Calculated properties

A15 Nb3Ga (Pm-3n) by GGA-PBE → average volume per atom 17.4 Å³/atom; vs measured: volume = 17.21 Å³/atom (diffraction)